DFT results

Crystal  Space group  System  Functional  Remark  Result  observed
ZrMoN2  P-3m1  -  SCAN  -  mean density of states in a window of roughly ±0.2 eV centred on EF 0.285 states/eV per atom  -
Ti3Nb2Ru5  P2/m  +1.6% uniaxial strain along [100], other dimensions held  AM05  -  mean density of states in a window of roughly ±0.2 eV centred on EF 0.754 states/eV per atom  -
ordered InP₀.₅Sb₀.₅  Cm  biaxial ε∥ = -1%, (001) plane  LDA  -  mean density of states in a window of roughly ±0.2 eV centred on EF 0.403 states/eV per atom; energy relative to the unstrained structure 1.543 meV per atom; average in-plane stress (tensile positive) -1.080 GPa  -
GaAl  Cm  -  PBEsol  -  mean density of states in a window of roughly ±0.2 eV centred on EF 0.381 states/eV per atom  -
Hg₄SnSe₄Te  R3m  -  PBE  doubtful  mean density of states in a window of roughly ±0.2 eV centred on EF 0.306 states/eV per atom  -
CuAl₃  I4/mmm  -  PBEsol  -  mean density of states in a window of roughly ±0.2 eV centred on EF 0.338 states/eV per atom; mean Fermi velocity ⟨vF⟩ 12.70 10⁵ m/s; orientationally averaged unscreened plasma frequency 10.44 eV; Drude ħω_p (ab-plane component) 10.63 eV; unscreened plasma frequency along c 10.04 eV; orientationally averaged ρλ figure of merit 6.199 10⁻¹⁶ Ω m²  -
SiC  Cm  -  PBE  -  mean density of states in a window of roughly ±0.2 eV centred on EF 0.200 states/eV per atom  -
TaNb3As2P2  Cm  +2% biaxial strain in the (001) plane  LDA  doubtful  mean density of states in a window of roughly ±0.2 eV centred on EF 0.172 states/eV per atom  -
Ba₂NbSnO₆  P4/mmm  biaxial ε∥ = -2.25%, (001) plane  PBEsol  -  mean density of states in a window of roughly ±0.2 eV centred on EF 0.304 states/eV per atom; energy relative to the unstrained structure 11.22 meV per atom; average in-plane stress (tensile positive) -5.511 GPa  -
Pt3NiAl4  R3  -  vdW-DF2  -  mean density of states in a window of roughly ±0.2 eV centred on EF 0.253 states/eV per atom  -
WSiC₂  P6₃mc  biaxial ε∥ = +3%, (0001) plane  PBE  -  mean density of states in a window of roughly ±0.2 eV centred on EF 0.485 states/eV per atom; energy relative to the unstrained structure 27.70 meV per atom; average in-plane stress (tensile positive) 11.98 GPa  -
In3Ge  Fm-3m  -  PBEsol  doubtful: the k-mesh, or the interpolation on it, may be too coarse  mean density of states in a window of roughly ±0.2 eV centred on EF 0.383 states/eV per atom; mean Fermi velocity ⟨vF⟩ 12.04 10⁵ m/s  -
YCI  -  two-dimensional structure, under an in-plane biaxial strain of -1.2%  LDA  -  mean density of states in a window of roughly ±0.2 eV centred on EF 0.285 states/eV per atom; energy relative to the unstrained structure 2.869 meV per atom; average in-plane stress (tensile positive) -1.245 N/m  -
Al₂B₂N₃Sb  Amm2  at a pressure of 8 GPa  PBEsol  -  mean density of states in a window of roughly ±0.2 eV centred on EF 0.165 states/eV per atom  -
ZrTi3Si3Ge  Pm  +1.2% biaxial strain in the (001) plane  PBEsol  -  mean density of states in a window of roughly ±0.2 eV centred on EF 0.372 states/eV per atom; energy relative to the unstrained structure 3.503 meV per atom; average in-plane stress (tensile positive) 3.115 GPa  -
infinite-layer CaCuO₂  -  biaxial ε∥ = -3%, (100) plane  PBE  -  mean density of states in a window of roughly ±0.2 eV centred on EF 0.193 states/eV per atom; mean Fermi velocity ⟨vF⟩ 6.189 10⁵ m/s; energy relative to the unstrained structure 15.87 meV per atom; average in-plane stress (tensile positive) -7.425 GPa  -
Cu₂NiAg  F4̄3m  -  WC  -  mean density of states in a window of roughly ±0.2 eV centred on EF 0.445 states/eV per atom; mean Fermi velocity ⟨vF⟩ 5.995 10⁵ m/s  -
ordered PdSi₀.₂₅Ge₀.₇₅  Pm  at a pressure of 20 GPa  LDA  -  mean density of states in a window of roughly ±0.2 eV centred on EF 0.228 states/eV per atom  -
BaCaMn2Bi4  P4mm  -1% biaxial strain in the (100) plane  PBE  not the ground state; doubtful  mean density of states in a window of roughly ±0.2 eV centred on EF 0.592 states/eV per atom  -
CaZrPd₄Bi₂  R3̄m  biaxial ε∥ = +1.5%, (0001) plane  PBEsol  -  mean density of states in a window of roughly ±0.2 eV centred on EF 0.267 states/eV per atom; energy relative to the unstrained structure 5.072 meV per atom; average in-plane stress (tensile positive) 2.675 GPa  -
TiAl (titanium aluminide)  P4/nmm  -  PBE  -  mean density of states in a window of roughly ±0.2 eV centred on EF 0.964 states/eV per atom; mean Fermi velocity ⟨vF⟩ 3.226 10⁵ m/s  -
CoPtNi2  Pmmm  -  r²SCAN+rVV10  -  mean density of states in a window of roughly ±0.2 eV centred on EF 0.951 states/eV per atom; mean Fermi velocity ⟨vF⟩ 3.188 10⁵ m/s; spin polarization near EF -66.75 %; largest atomic spin magnetic moment 2.020 μB  -
Zr₄PtZn  C2/m  (001) plane strained biaxially by +2%, remaining dimensions unchanged  PBEsol  -  mean density of states in a window of roughly ±0.2 eV centred on EF 0.740 states/eV per atom; energy relative to the unstrained structure 13.74 meV per atom; average in-plane stress (tensile positive) 5.403 GPa  -
Ag₂CdTiO₄  P3̄m1  -  r2SCAN  -  mean density of states in a window of roughly ±0.2 eV centred on EF 0.872 states/eV per atom  -
YGdV2O6  P4/mmm  on the lattice of LaGdV2O6  PBE  -  mean density of states in a window of roughly ±0.2 eV centred on EF 0.871 states/eV per atom; largest atomic spin magnetic moment 6.635 μB  -
Zn₃P₂ (zinc phosphide)  P3̄m1  -  r2SCAN  -  mean density of states in a window of roughly ±0.2 eV centred on EF 0.147 states/eV per atom  -
InPb  Pm3̄m  in the LiPb lattice  r2SCAN  -  mean density of states in a window of roughly ±0.2 eV centred on EF 0.420 states/eV per atom; mean Fermi velocity ⟨vF⟩ 15.07 10⁵ m/s; stiffness matrix element C11 117.4 GPa; stiffness matrix element C12 142.3 GPa; stiffness matrix element C44 44.56 GPa  -
HfTiV₂Si₄  Pm  [100], [010] shear strain component = +1.5%  PBEsol  -  mean density of states in a window of roughly ±0.2 eV centred on EF 0.635 states/eV per atom; energy relative to the unstrained structure 1.097 meV per atom; shear stress 1.638 GPa  -
MnAu  Pm3̄m  in the MnZn lattice  PBE  -  mean density of states in a window of roughly ±0.2 eV centred on EF 0.737 states/eV per atom; mean Fermi velocity ⟨vF⟩ 5.284 10⁵ m/s; spin polarization near EF -56.80 %; VRH shear modulus G 48.00 GPa; Hill Young's modulus EH 136.4 GPa; stiffness matrix element C11 291.7 GPa  -
HfNb₂CN₂  I4mm  in the TiNb₂CN₂ lattice  r2SCAN  -  mean density of states in a window of roughly ±0.2 eV centred on EF 0.293 states/eV per atom  -
NiPt  Imm2  -  rSCAN  -  mean density of states in a window of roughly ±0.2 eV centred on EF 0.998 states/eV per atom; spin polarization near EF -62.50 %; largest atomic spin magnetic moment 0.940 μB  Ni0.5Pt0.5 (alloy, Fm-3m): ordered moment = 0.28 μB (for Ni, magnetic diffuse neutron scattering)
TaNbMoSi₆  P2  -  LDA  -  mean density of states in a window of roughly ±0.2 eV centred on EF 0.317 states/eV per atom  -